Simulation summary

Within revTPSS, the (11-20) facet of B3As2Sb [P3m1, #156] (thickness t = 3.5 Å) is found to have an ionization energy of 5.2 eV.
Within LDA, SnGeSe2 [Pmc21, #26] is found to have a shear modulus (Hill average) of 23.72 GPa, a Young's modulus (Hill average) of 59.34 GPa and a Poisson's ratio (Hill average) of 0.251.
A 2D form of 1T-hafnium disulphide [P-3m1, #164] (2 layers thick) was studied in LDA, where its ionization energy equals 6.5 eV.
Within r2SCAN+rVV10, B2 TiRu [Pm-3m, #221] is found to have a density of states within about 0.2 eV of the Fermi level of 0.230 states/eV per atom and a mean Fermi velocity of 6.958 10⁵ m/s.
Within HSE06@PBE, aluminum substituting for cadmium in a sheet of CdI2 (cadmium(II) iodide) (+2.25% in-plane biaxial strain, 14.3% Al doping) is found to have an ionization energy of 4.7 eV.
Within SCAN, the (110) facet of AlAs (aluminum arsenide) (thickness t = 18.2 Å) is found to have an electron affinity of 4.3 eV. Experimentally, AlAs (F-43m) has an electron affinity of 3.5 eV (300 K).
Within r2SCANh, silver substituting for cadmium in CdZn7S8 [P3m1, #156] (1 out of 4) (remark: doubtful) is found to have a calculated widest gap near the Fermi level of 2.117 eV, a net spin moment of the cell of 1 μB and a largest spin moment on one atom of 0.172 μB.
Within MACE-MPA-0 (machine-learned potential), BaFeO3 [Pm-3m] is found to have a shear modulus (Hill average) of 66.26 GPa, a Young's modulus (Hill average) of 170.2 GPa, an elastic constant C11 of 197.2 GPa, an elastic constant C12 of 98.73 GPa, an elastic constant C44 of 80.81 GPa and a Poisson's ratio (Hill average) of 0.284.
Within PBEsol, the (11-20) surface of Ti2Pt2GeSi [R3m] (8.3 Å film) is found to have an ionization energy of 4.3 eV.
Within PBE, the (010) surface of PtPdSi2 [Pmc21] (11.9 Å film) is found to have a density of states within about 0.2 eV of the Fermi level of 0.490 states/eV per atom.
Within PET-OMat-S (machine-learned potential), bromine substituting for sulfur (next to 3 Sc) in a sheet of Sc2Ge2S5 (1 out of 20) is found to have a substitution energy of -0.2 eV.
Within PBEsol, the (100) facet of Si3C2Ge [Imm2, #44] (thickness t = 7.8 Å) is found to have a mean distance to the nearest neighbour of 1.960 Å, a distance between the film's outermost nuclei of 7.873 Å and a shortest distance between two atoms of 1.810 Å.
Ta4SiC3 [Pm-3m, #221] was studied in PET-OMat-S (machine-learned potential), where its energy of mixing from TaC and TaSi in the Fm-3m structure equals 349.7 meV/atom.
A 2D form of SbNbN2Cl2 [R3m, #160] (1 layer thick) was studied in SevenNet-0+D3(BJ) (machine-learned potential), where its formation energy equals -0.6 eV/atom.
Within PBEsol, the (11-20) surface of Zn3S2Se [P3m1] (7.7 Å film) is found to have an ionization energy of 5.9 eV.
Within PBE, the (010) facet of RbAgHfTe3 [P21/m, #11] (thickness t = 4.2 Å) (remark: doubtful: it includes the strain energy of another functional's geometry) is found to have a surface energy of 0.2 J/m2.
Within SevenNet-0 (machine-learned potential), the (11-20) surface of InGaAlAs3 [P3m1] (8.2 Å film) is found to have a surface energy of 0.5 J/m2.
PbCdTe2 [R3m, #160] was studied in PBE+D3(BJ), where its volume equals 37 Å³/atom.
Al2InGaP4 [P-42m, #111] was studied in rSCAN, where its hole mass (harmonic mean over directions) equals 0.300 m_e.
Within r2SCAN, WMoC [Pnc2] is found to have a lattice constant a of 5.217 Å, a lattice constant b of 4.730 Å and a lattice constant c of 6.064 Å.
The (001) facet of HfTa2C3 [I4/mmm, #139] (thickness t = 13.5 Å) was studied in vdW-DF-cx, where its density of states within about 0.2 eV of the Fermi level equals 0.333 states/eV per atom.
Within PBEsol, a neutral native magnesium interstitial in Mg6S5Se [P3m1, #156] (supercell of 36 atoms) is found to have a largest shift of a host atom of 0.434 Å.
ZrGeO4 (zirconium germanate) [Cmmm, #65] was studied in PBEsol, where its shear modulus (Hill average) equals 107.6 GPa and its Young's modulus (Hill average) equals 277.1 GPa.
IrNi2Pt2Al5 [Cm, #8] was studied in WC (remark: doubtful: it includes the strain energy of another functional's geometry), where its formation energy equals -0.8 eV/atom.
The (100) facet of WRuO4 [Cmmm, #65] (thickness t = 3.4 Å) was studied in PBE, where its surface energy equals 1.9 J/m2.
Within r2SCAN, the (11-20) surface of CdZnSe2 [P3m1] (8.3 Å film) is found to have an ionization energy of 6.1 eV.
The (110) facet of Ti2HgSn [Pmmm, #47] (thickness t = 9.7 Å) was studied in PBEsol, where its mean distance to the nearest neighbour equals 2.863 Å, its distance between the film's outermost nuclei equals 8.035 Å and its shortest distance between two atoms equals 2.830 Å.
Within PBEsol, the (110) facet of SrCaSbI [P4/mmm, #123] (thickness t = 6.6 Å) is found to have a mean distance to the nearest neighbour of 3.170 Å, a distance between the film's outermost nuclei of 3.744 Å and a shortest distance between two atoms of 3.169 Å.
The (111) facet of Cu2O (copper(I) oxide) [Pn-3m, #224] (thickness t = 5.0 Å) was studied in PBEsol+D3, where its surface energy equals 1.4 J/m2.
Within LDA, a 2D form of MoTe2 (molybdenum ditelluride) [P21/m, #11] (2 layers thick) is found to have a work function of 4.7 eV. Experiment gives MoTe2 (1T' (monoclinic), P21/m) a work function of 4.5 eV (film, UPS).
Within revPBE, the (0001) facet of α-zirconium [P63/mmc, #194] (thickness t = 15.5 Å) is found to have a calculated band gap of 0.0 eV. In the lab, bulk Zr (hexagonal, P63/mmc) shows a band gap of 0 eV (a metal, no gap).
Within PBE+D3, the (100) facet of CsPbBr3 (cesium lead tribromide) [I4/mcm, #140] (thickness t = 8.1 Å) (remark: doubtful: it includes the strain energy of another functional's geometry) is found to have a surface energy of 0.2 J/m2.